DFT results

monoclinic SnGe<sub>2</sub>O<sub>6</sub> (C2, #5)
functional: MACE-MPA-0 (machine-learned potential)
elastic Debye temperature: 261.4 K

beta-quartz GeO2 (P6222)
functional: DFT (PBE)
remark: doubtful: it includes the strain energy of another functional's geometry
energy of formation: -1.3 eV/atom
experiment: GeO2 (phase not stated): formation enthalpy = -580 kJ/mol, or -2.004 eV/atom (298 K)

orthorhombic Ta<sub>2</sub>NbSi<sub>6</sub> (001) (C222, #21), 13.1 Å thick film
functional: rev-vdW-DF2
work function: 4.5 eV

tetragonal Ba<sub>2</sub>ScTaO<sub>6</sub> (P4/mmm, #123), neutral vacant barium site (VBa), periodic cell with 30 atoms
functional: DFT (PBEsol)
mean outward shift of the defect site's first shell of neighbours: 0.076 Å
largest shift of a host atom: 0.122 Å

rhombohedral CdNiO<sub>2</sub> (R-3m, #166)
functional: DFT (PBEsol)
largest spin moment on one atom: 1.499 μB

monoclinic CdHfO<sub>3</sub> (cadmium hafnate) (C2/m, #12), (001) surface, 21.2 Å thick film
functional: DFT (PBE)
surface energy: 0.8 J/m2

InAl3N4 (P3m1), neutral In vacancy, 32-atom cell
functional: PBE0
calculated widest gap near the Fermi level: 2.211 eV
calculated gap between filled and empty levels: 0.000 eV

rhombohedral ordered CdSe<sub>0.2</sub>Te<sub>0.8</sub> (11-20) (R3m, #160), 9.1 Å thick film
functional: DFT (PBEsol)
ionization energy: 5.4 eV

chalcopyrite zinc germanium diarsenide, neutral vacant zinc site (VZn), supercell size: 32 atoms, reference: pure elements
functional: DFT-LDA
remark: doubtful: it includes the strain energy of another functional's geometry
defect formation energy: 2.1 eV

tetragonal Cs<sub>2</sub>SnBrCl<sub>5</sub> (I4mm, #107)
functional: PET-OMat-S (machine-learned potential)
transverse speed of sound in a polycrystal: 1.131 km/s
elastic Debye temperature: 114.0 K

orthorhombic MnVP<sub>2</sub> (010) (Pmn2<sub>1</sub>, #31), 10.6 Å thick film
functional: DFT (PBE)
remark: doubtful
density of states within about 0.2 eV of the Fermi level: 0.832 states/eV per atom

Si5C3 (P-43m)
functional: DFT-LDA
energy of mixing from Si and C in the Fd-3m structure: 157.4 meV/atom

Hf (hafnium metal), film, in (10-10) orientation,, around 11 angstroms thick, outermost hafnium swapped out for titanium
functional: DFT (PBEsol)
calculated band gap: 0.0 eV

rhombohedral BiSbSe<sub>3</sub> (R3m, #160), 2D sheet, 1 ML
functional: PBE+D3(BJ)
mean distance to the nearest neighbour: 2.860 Å
height between the outermost atoms: 6.976 Å
lattice constant a: 4.062 Å

orthorhombic WPt (001) (Pmma, #51), 15.0 Å thick film
functional: rev-vdW-DF2
work function: 5.4 eV

ReO3-type aluminium trifluoride, zinc incorporated on the aluminum sublattice (ZnAl), with 11.1% zinc
functional: PW91
remark: doubtful: a missing or small moment may come from starting with too little spin, or none
net spin moment of the cell: 0.000 μB
largest spin moment on one atom: 0.000 μB

Zr<sub>3</sub>RuW<sub>2</sub>Si<sub>3</sub>, film, in (010) orientation,, approximately 12 Å in thickness, {10-10}-oriented in the parent hexagonal frame, platinum in place of the outermost silicon
functional: HSE06 hybrid DFT
calculated band gap: 0.0 eV

CdCl2-type manganous chloride, 2D sheet, 1 ML
functional: DFT (PBEsol)
remark: not the ground state
ionization energy: 6.2 eV

alpha-magnesium dihydride (P4<sub>2</sub>/mnm, #136)
functional: DFT (PBEsol)
bulk modulus: 52 GPa
experiment: bulk modulus = 45 GPa (TiO2 type)

1T-hafnium(IV) selenide (P-3m1, #164), chlorine incorporated on the selenium sublattice (ClSe), sublattice concentration 1/18
functional: PBE+D3(BJ)
lattice constant a: 3.700 Å
lattice constant c: 6.146 Å
mean distance from the doped site to its 3 nearest neighbours: 2.683 Å
change in volume per atom: -0.900 %

hexagonal InGa<sub>3</sub>C<sub>3</sub> (11-20) (P-6m2, #187), 8.6 Å thick film
functional: DFT (PBEsol)
work function: 4.4 eV

orthorhombic La<sub>3</sub>Pb<sub>7</sub> (Cmmm, #65)
functional: DFT (PBEsol)
lattice constant a: 4.730 Å
lattice constant b: 25.94 Å
lattice constant c: 4.812 Å
density: 10.51 g/cm³
mean distance to the nearest neighbour: 3.333 Å
shortest distance between two atoms: 3.243 Å

tetragonal HfSiSe (hafnium silicon selenide) (P4/nmm, #129), carbon incorporated on the selenium sublattice (CSe), (001)-oriented, in-plane biaxial strain of -1%, 1 of 16 sites doped
functional: DFT (PBEsol)
remark: doubtful
substitution energy: 3.5 eV

monoclinic HfZrSi<sub>2</sub>O<sub>8</sub> (Pm, #6)
functional: DFT (PBEsol)
calculated band gap: 4.2 eV

orthorhombic ordered NbAs<sub>0.25</sub>P<sub>0.75</sub> (Pmm2, #25), tellurium incorporated on the arsenic sublattice (TeAs), sublattice concentration 1/4
functional: AM05
density of states within about 0.4 eV of the Fermi level: 0.288 states/eV per atom

CsBSe3 (P21/c)
functional: DFT (PBE)
volume: 31 Å³/atom
experiment: volume = 28.56 Å³/atom (diffraction)

β-NaFeO2-type zinc germanium dinitride (100), 5.5 Å thick film
functional: DFT (PBE)
electron affinity: 4.1 eV

orthorhombic ordered Ta<sub>0.5</sub>Nb<sub>0.5</sub>P (Imm2, #44), titanium incorporated on the tantalum sublattice (TiTa), with 20% titanium
functional: DFT (PBEsol)
lattice constant a: 3.305 Å
lattice constant b: 3.319 Å
lattice constant c: 11.27 Å
mean distance from the doped site to its 6 nearest neighbours: 2.495 Å
change in volume per atom: -0.330 %

tetragonal ordered Sn<sub>0.2</sub>Si<sub>0.8</sub>C (I-4m2, #119), neutral tin interstitial (Sn<sub>i</sub>), supercell size: 50 atoms, reference: pure elements
functional: DFT (PBEsol)
defect formation energy: 10.9 eV

orthorhombic NbPS (Immm, #71), neutral lithium interstitial (Li<sub>i</sub>), periodic cell with 30 atoms
functional: r2SCAN meta-GGA
density of states within about 0.4 eV of the Fermi level: 0.441 states/eV per atom

orthorhombic AlIn<sub>2</sub>GaAs<sub>2</sub>Sb<sub>2</sub> (Pmm2, #25)
functional: DFT (PBEsol)
energy of formation: -0.1 eV/atom

orthorhombic ordered Hf<sub>0.25</sub>Zr<sub>0.75</sub>O<sub>2</sub> (Amm2, #38), neutral zirconium interstitial (Zr<sub>i</sub>), supercell size: 24 atoms, reference: pure elements
functional: SevenNet-0 (machine-learned potential)
defect formation energy: 4.1 eV